DFT results

With r2SCAN0, we obtain for C5OsSe5 in C2/c a theoretical direct band gap of 2.700 eV. Calculations on gallium monoarsenide in P63/mmc (at the lattice parameters of AlAs) with DFT-PBEsol yield a DOS within ~0.2 eV of E_F of 0.377 states/eV per atom and an average v_F of 8.460 10⁵ m/s. Calculations on Au3Sn in Pmmn with MACE-MPA-0 (machine-learned potential) yield a VRH shear modulus G of 7.47 GPa, a VRH Young's modulus of 21.82 GPa, a Poisson's ratio (Voigt–Reuss–Hill average) of 0.461, a polycrystalline longitudinal sound velocity of 2.628 km/s, a transverse acoustic velocity v_T in polycrystalline form of 0.707 km/s and a Θ_D (elastic) of 88.90 K. With vdW-DF-cx, we obtain for 3R-MoSe2 in R3m (-1% uniaxial strain along [0001]) an electron effective mass m* of 0.60 m_0. In experiments on MoSe2 (1H monolayer, P63/mmc), the electron mass is 0.8 m_e (monolayer, temperature dependence of Shubnikov-de Haas oscillation amplitude). With DFT (r2SCAN), we obtain for InGaAs2 in Fd-3m a DOS within ~0.4 eV of E_F of 0.518 states/eV per atom and a relative energy vs. P4/mmm ordering of -29.07 meV atom⁻¹. Calculations on Fe12Mn3Ni in Pm-3m with AM05 yield a magnetic moment of 2.27 μB/atom. Calculations on Fe2Ga2Se5 in P-3m1 with rVV10 (remark: not the ground state) yield a DOS within ~0.2 eV of E_F of 1.007 states/eV per atom, a spin polarisation in the vicinity of the Fermi level of -62.18 % and a largest single-site spin moment (m_max) of 2.955 μ_B. With PET-OMat-S (machine-learned potential), we obtain for MnAsSiO in Pmma (remark: not the ground state; doubtful: it relaxed to a cell whose proportions differ from the given one's by over 8%) a lowest zone-center optical phonon frequency (negative if imaginary) of -185.3 cm^-1. Calculations on bismuth orthoarsenate in I41/amd with MACE-MPA-0 (machine-learned potential) yield an elastic stiffness coefficient c44 of 34.77 GPa, a Poisson's ratio (Voigt–Reuss–Hill average) of 0.342, a polycrystalline longitudinal sound velocity of 4.872 km/s, a transverse acoustic velocity v_T in polycrystalline form of 2.390 km/s and a Θ_D (elastic) of 325.8 K. With hybrid DFT (HSE06), we obtain for Co2BO3F in R-3c (remark: not the ground state) a ρ of 2.855 g/cm3, an average nearest-neighbor distance ⟨d_NN⟩ of 1.610 Å, a unit cell dimension a of 5.006 Å, a c-axis lattice parameter of 31.46 Å and an average nearest-neighbor distance at the 4-coordinate Co site of 1.954 Å. Calculations on ScAgS2O8 in C2/m with DFT (r2SCAN) (remark: doubtful) yield a direction-averaged hole mass m_h (harmonic mean) of 2.966 m_0. Calculations on Ba2CdN2 in I4/mmm with DFT-PBEsol yield a volume of 23.4 Å3/atom. With DFT (r2SCAN), we obtain for TiVCr2N4 in Pmmm (pressure: 4 GPa) a magnetic moment of 0.87 μB/atom. Calculations on MgLaIrGe2 in I-4m2 (+3.6% uniaxial strain along [001], other dimensions held) with TPSS yield a DOS within ~0.2 eV of E_F of 0.486 states/eV per atom, a total energy per atom referenced to zero strain of 13.11 meV atom⁻¹ and an axial stress under uniaxial loading (tensile positive) of 5.714 GPa. With hybrid DFT (HSE06), we obtain for Cd3BeS2Te2 in Pm (-1.5% equibiaxial strain in (001)) a theoretical direct band gap of 1.229 eV, a direction-averaged hole mass m_h (harmonic mean) of 0.315 m_0, a total energy per atom referenced to zero strain of 3.984 meV atom⁻¹ and a half-trace of the in-plane stress tensor (compression negative) of -1.459 GPa. With MS-B86bl, we obtain for Sc5Ni in C2/m (pressure: 2 GPa) a DOS within ~0.2 eV of E_F of 1.272 states/eV per atom. Calculations on TiV2C2 in Immm with hybrid DFT (HSE06) yield an E_f of -0.81 eV per atom. With hybrid DFT (HSE06), we obtain for VNi in P4/mmm a DOS within ~0.2 eV of E_F of 0.584 states/eV per atom, an average v_F of 5.221 10⁵ m/s, a VRH shear modulus G of 92.46 GPa, a VRH Young's modulus of 244.5 GPa, an elastic stiffness coefficient c11 of 441.4 GPa and an elastic stiffness coefficient c12 of 94.10 GPa. Calculations on BaLi4Sb2 in C2/m (at the lattice parameters of BaIn4Sb2) with hybrid DFT (HSE06) yield a theoretical band gap of 0.20 eV. Calculations on Ga2Al2B3As7 in R3m with DFT-PBEsol yield a volume of 18.7 Å3/atom. Calculations on YAgS2 in C2/m with TASK yield a theoretical direct band gap of 3.063 eV. Calculations on K2NaZnF6 in I4/m with hybrid DFT (HSE06) yield a DOS within ~0.2 eV of E_F of 0.623 states/eV per atom. With hybrid DFT (HSE06), we obtain for barium titanium selenide in I4/mcm a theoretical direct band gap of 0.553 eV. Experimentally, BaTiSe3 (P31c) has a band gap of 0.2 eV (lowest absorption edge in polarised infrared transmission). With DFT (r2SCAN), we obtain for TcCuF6 in R-3 (-1.5% biaxial strain in the (0001) plane) a relative change in the (0001) interplanar spacing of 1.252 %.